Formula, Symmetry, Case, experiment, Functional, Remark, Result
Ti2C, I41/amd, "Ga_Ti defect, 1/16 substitution", -, WC, doubtful: it includes the strain energy of another functional's geometry, substitution energy 2.09 eV
InNi6V, P4/mmm, "neutral In_Ni defect (next to 8 Ni and 4 V), 32 atoms/cell", -, r²SCAN-L, -, average DOS within approximately ±0.4 eV of the Fermi level 0.819 states/eV per atom
stannite Cu2ZnGeS4, I-42m, "Nb substituting for Zn, 1 in 5", "undoped Cu2ZnGeS4 (stannite, I-42m): band gap 2.25 eV (300 K, direct)", MS0, -, computed width of the largest electronic gap close to EF 0.603 eV; computed electronic gap between occupied and empty levels 0.000 eV
Sr3SiCl2, C2/m, "Se_Cl defect, 1/10 substitution", -, HSE, -, computed width of the largest electronic gap close to EF 0.303 eV; computed electronic gap between occupied and empty levels 0.000 eV
LuScTaNbO8, P2, -, -, r²SCAN, doubtful, hole conductivity effective mass (directional harmonic mean) 2.416 m₀
NiBaO3, P63mc, "vanadium substituting for nickel, 1/6 substitution", -, PBEsol+U, -, net spin magnetization integrated over the cell 1.001 Bohr magnetons; largest atomic spin magnetic moment 1.202 Bohr magnetons
TiPdGe, P-6m2, -, -, SevenNet-l3i5 (machine-learned potential), -, frequency of the lowest Γ-point optical mode (negative values denote imaginary frequencies) 97.71 1/cm
In2CoZr3Hf3, P-62m, -, -, MACE-MPA-0 (machine-learned potential), -, average volume per atom 21.1 Å^3/atom
PtCo2, I4/mmm, "(110) face, t_film = 5.6 Å", -, HSE, -, work function 4.70 eV
Ba2Se3, P-1, "(001) face, t_film = 19.5 Å", -, HSE, -, E_vac − E_CBM 2.21 eV
TlSe-type InKS2, I4/mcm, "(100) face, t_film = 15.4 Å", -, PBEsol+D3, -, ionization potential (IP) 6.06 eV
Pt4MoNb, Pmmm, -, -, PET-OMat-S (machine-learned potential), -, frequency of the lowest Γ-point optical mode (negative values denote imaginary frequencies) 75.13 1/cm
GaInAuCa, Cmc21, "(110) face, t_film = 4.2 Å", -, DFT-LDA, -, work function 2.78 eV
Al4InN5, I-4, -, "Al0.8In0.2N (alloy, P63mc): band gap 4.44 eV (film, in the basal plane, 300 K, spectroscopic ellipsometry)", HSE, -, computed lowest direct bandgap 4.156 eV
Ba4Cu8Te5Se3, Pm, -, -, GGA-PBEsol, -, electron band mass 0.42 m₀
PbSb2O6, P-31m, -, -, r²SCAN, -, bulk elastic modulus 108 GPa
SnSiGe2, P-3m1, "(10-10) face, 7.1 Å film with H-terminated surfaces", -, SOGGA, -, E_vac − E_CBM 3.76 eV
Au6La, C2/c, "neutral La_Au defect (site 2 of 3), 28-atom cell, Au-rich growth conditions", -, r²SCAN, -, formation energy E_f 2.45 eV
BiCdBaF, P4/nmm, "(100) face, t_film = 9.3 Å", -, rev-vdW-DF2, -, computed lowest direct bandgap 0.274 eV
Sn4S5, I4/m, "(001) face, t_film = 11.1 Å", -, HSE, -, average DOS within approximately ±0.2 eV of the Fermi level 0.367 states/eV per atom
AlLiSiGeO6, P2, -, -, evGW@r²SCAN, -, computed bandgap 8.60 eV
HgCd4O5, C2/m, "(100) face, t_film = 19.3 Å", -, HSE, doubtful: it includes the strain energy of another functional's geometry, surface energy per unit area 1.33 J/m^2
W2SeTe3, -, "neutral Te_Se defect in a sheet, 36 atoms/cell", -, HSE, doubtful, work function 4.50 eV
InGa3P3As, R3m, "(11-20) surface, 7.9 Å film", -, HSE, -, mean nearest-neighbour distance 2.383 angstrom; height difference between the highest and lowest nuclei in the film 7.141 angstrom; shortest interatomic distance 2.324 angstrom